According to GGA-PBEsol, the (11-20) surface of β-MoB2 (R-3m) (7.5 Å film) has a surface energy σ of 3.39 J m-2.
According to GGA-PBEsol, the Fe2CoAl (110) surface (P4/mmm, no. 123) (5.8 Å film) has a total magnetic moment per atom of 1.52 μ_B/atom.
At the GGA-PBE level, TiMo2Co2Si3 (Cmcm, no. 63) shows a formation energy per atom of -0.57 eV atom⁻¹.
According to PET-OMat-S (machine-learned potential), the ordered CrP0.5As0.5 (100) surface (Pmn21, no. 31) (4.7 Å film) has a surface energy σ of 1.64 J m-2.
According to GGA-PBEsol, Mn substituting for Ni in C15 CaNi2 (Fd-3m) (6.25% Mn) has a cell length a of 7.105 Å, a ⟨d_NN⟩ (dopant site, 6-fold coordination) of 2.482 Å and a volumetric strain based on volume per atom of 1.361 %.
According to PBE+D3(BJ), a neutral Se-on-Mo antisite in TaMoS2Se2 (P-6m2) (24-atom cell) has a mean radial displacement of the defect's first coordination shell (positive outward) of 0.110 Å and a maximum host-atom displacement of 0.176 Å.
According to DFT-LDA, the NaBS2 (010) surface (P21/c, no. 14) (8.2 Å film) has an electron affinity of 3.07 eV.
According to PET-OMAD-S (machine-learned potential), ordered PbS0.5Te0.5 (C2/m, no. 12) has a formation energy per atom of -0.43 eV atom⁻¹.
According to GGA-PBEsol, In2Ga2P3As (Pm) has a cell length a of 6.636 Å, a lattice parameter b of 4.006 Å, a c-axis lattice parameter of 6.994 Å and an angle between the a and c axes of the conventional cell of 90.14 deg.
At the GGA-PBEsol level, Ge replacing P in wurtzite AlP (1 in 18) shows a substitution energy of 2.44 eV.
At the GGA-PBE level, neutral antisite Ti on the Nb sublattice in Ti5Nb (P6/mmm, no. 191) (36-atom cell) shows a density of states within about 0.4 eV of the Fermi energy of 1.334 states/eV per atom.
According to MEAM (force field), the CsCl-type NiMn (110) surface (8.1 Å film) has a surface energy σ of 0.95 J m-2.
According to HSE06@PBE, the hexagonal GaP (10-10) surface (13.5 Å film) has an ionisation energy of 5.67 eV. Experiment gives GaP (F-43m) an ionisation energy of 5.83 eV (photothreshold).
According to GGA-PBE, H4MnO2BrCl (Cm, no. 8) has a maximum local spin moment of 4.380 μ_B and an enthalpy of mixing ΔH_mix from the C2/m end members H4MnO2Cl2 and H4MnO2Br2 of 2.870 meV/atom.
At the GGA-PBE level, Ta2NbN3 (P-6, no. 174) (remark: doubtful) shows a density of states within about 0.4 eV of the Fermi energy of 0.124 states/eV per atom.
According to PET-MAD-S 1.6 (machine-learned potential), the ordered Sc0.6In0.4N (010) surface (Immm, no. 71) (4.5 Å film) has a surface energy σ of 1.13 J m-2.
According to GGA-PBE, B2 CoTi (Pm-3m) has a cell length a of 2.982 Å. When it is measured, a = 2.991 Å.
At the MACE-MPA-0 (machine-learned potential) level, PdNiSi2 (P21/m, no. 11) shows a bulk modulus B of 158 GPa.
According to GGA-PBEsol, the (100) surface of TeSe5 (C2) (10.5 Å film) has an average nearest-neighbour interatomic distance of 2.470 Å, an extent of the slab's atomic coordinates along the surface normal of 9.476 Å and a minimum nearest-neighbour distance of 2.366 Å.
At the MACE-MPA-0 (machine-learned potential) level, W substituting for Zr in HfZrTi2N4 (Pmmm) (1 in 4) shows a substitution energy of 2.76 eV.
At the HSE level, a two-dimensional (2D) nanosheet of B6C3SeS2 shows a computed largest gap near E_F of 2.164 eV and a computed E_LUMO − E_HOMO of 2.164 eV.
According to GGA-PBE, the rock-salt ZnO (001) surface (Fm-3m, no. 225) (4.3 Å film) has an electron affinity of 4.33 eV. As measured, ZnO (P63mc) has an electron affinity of 4.35 eV (approximate).
According to r²SCAN, Sr4Pd8As4BiSbP2 (I4mm, no. 107) has a density of 7.639 g cm⁻³, an average nearest-neighbour interatomic distance of 2.683 Å, a cell length a of 6.249 Å, a c-axis lattice parameter of 21.09 Å, a mean separation ⟨d⟩ between antimony and its 5 closest neighbors of 2.675 Å and a mean separation ⟨d⟩ between bismuth and its 5 closest neighbors of 2.782 Å.
According to AM05, the ordered CdS0.5Se0.5 (11-20) surface (P3m1, no. 156) (6.3 Å film) has a computed minimum vertical band gap of 2.084 eV.